Simulation summary

lanthanum trialuminide [Pmmn]; r²SCAN; lattice constant a: 4.557 Å; lattice constant b: 6.267 Å; lattice constant c: 6.219 Å; density: 4.111 g/cm³; mean distance to the nearest neighbour: 2.870 Å; vs measured: LaAl3 (P63/mmc): density = 4.12 g/cm³ (X-ray density)
L12 Pd3Ti, -1.5% biaxial strain in the (111) plane; r²SCAN; lattice constant a: 3.867 Å; density: 10.54 g/cm³; mean distance to the nearest neighbour: 2.711 Å; shortest distance from Pd to its first shell of neighbours: 2.711 Å; longest distance from Pd to its first shell of neighbours: 2.758 Å; strain normal to the (111) plane: 1.019 %; vs measured: unstrained Pd3Ti (Pm-3m): a = 3.82 Å (diffraction)
PtSnS3Se [P3m1]; r²SCAN+D3(BJ); lattice constant a: 3.642 Å; lattice constant c: 11.30 Å; density: 6.253 g/cm³; mean distance to the nearest neighbour: 2.503 Å; mean distance from Se to its 3 nearest neighbours: 2.485 Å
Cu2MgSiS4 [I-42m]; r²SCAN; lattice constant a: 5.391 Å; lattice constant c: 10.23 Å; density: 3.438 g/cm³; mean distance to the nearest neighbour: 2.222 Å; shortest distance from Cu to its first shell of neighbours: 2.298 Å; longest distance from Cu to its first shell of neighbours: 2.298 Å; vs measured: Cu2MgSiS4 (phase not stated): density = 3.392 g/cm³ (X-ray density, orthorhombic)
Al3InAs2Sb2 [R3m]; HSE06; lattice constant a: 4.266 Å; lattice constant c: 41.83 Å; density: 4.452 g/cm³; mean distance to the nearest neighbour: 2.571 Å; shortest distance from As to its first shell of neighbours: 2.453 Å; longest distance from As to its first shell of neighbours: 2.654 Å
CdHOBr [P6_3mc], +4.5% biaxial strain in the (0001) plane; r²SCAN; lattice constant a: 3.936 Å; lattice constant c: 10.07 Å; density: 5.146 g/cm³; mean distance to the nearest neighbour: 1.773 Å; shortest distance from Cd to its first shell of neighbours: 2.353 Å; longest distance from Cd to its first shell of neighbours: 2.353 Å
Sn3SiO8 [P-4m2], at 2.5 GPa; HSE06; lattice constant a: 3.853 Å; lattice constant c: 9.831 Å; density: 5.826 g/cm³; mean distance to the nearest neighbour: 1.919 Å; mean distance from the Si site to its 6 nearest neighbours: 1.863 Å
Al2GaBN4 [Pm]; r²SCAN; lattice constant a: 4.243 Å; lattice constant b: 2.981 Å; lattice constant c: 5.968 Å; density: 4.191 g/cm³; mean distance to the nearest neighbour: 1.743 Å; β of the conventional cell: 90.03 °